Computed values

## Bi2 S2 Se1 (Immm, no. 71)
r²SCAN results
atomic volume: 30.1 A^3/atom

## ZnAs2F12 (P-1)
rVV10 results
atomic volume: 12.4 A^3/atom

## As1 C2 Si1 Ti4 (P6̄m2, no. 187)
SevenNet-l3i5 (machine-learned potential) results
atomic volume: 13.1 A^3/atom

## Bi3 Li12 Sb1 (Imm2, no. 44)
SevenNet-l3i5 (machine-learned potential) results
atomic volume: 20.9 A^3/atom

## Nb2 Pd1 Zr2 (I4/mmm, no. 139)
PBEsol results
atomic volume: 18.5 A^3/atom

## Ba2In (Pnma)
PET-OMat-S (machine-learned potential) results
atomic volume: 45.2 A^3/atom

## As1 Hf6 Sb2 (P6̄2m, no. 189)
r²SCAN results
atomic volume: 20.9 A^3/atom

## Au2 Nb3 V1 (Amm2, no. 38)
PET-OMat-S (machine-learned potential) results
atomic volume: 17.2 A^3/atom

## Se1 Si1 (C2/m, no. 12)
vdW-DF2 results
atomic volume: 28.5 A^3/atom

## Co2NiPd5 (P2/m)
EAM (force field) results
atomic volume: 13.6 A^3/atom

## Fe1 Ge1 Nb1 (Pnma, no. 62)
PET-OMat-S (machine-learned potential) results
atomic volume: 14.4 A^3/atom

## Ag3 Co2 Cu3 (C2/m, no. 12)
r²SCAN results
atomic volume: 13.7 A^3/atom

## Al6 Nb3 Pt2 W1 (R3m, no. 160)
r²SCAN results
atomic volume: 15.4 A^3/atom

## Bi1 Eu2 Sb2 (Immm, no. 71)
PET-OMat-S (machine-learned potential) results
atomic volume: 32.0 A^3/atom

## Al1 As4 Ga1 In2 (Amm2, no. 38)
LDA results
atomic volume: 24.8 A^3/atom

## S2 Ta1 (R3̄m, no. 166)
rVV10 results
atomic volume: 20.3 A^3/atom
measured: S2 Ta1 (Fmm2): volume = 35.06 Å³/atom (diffraction)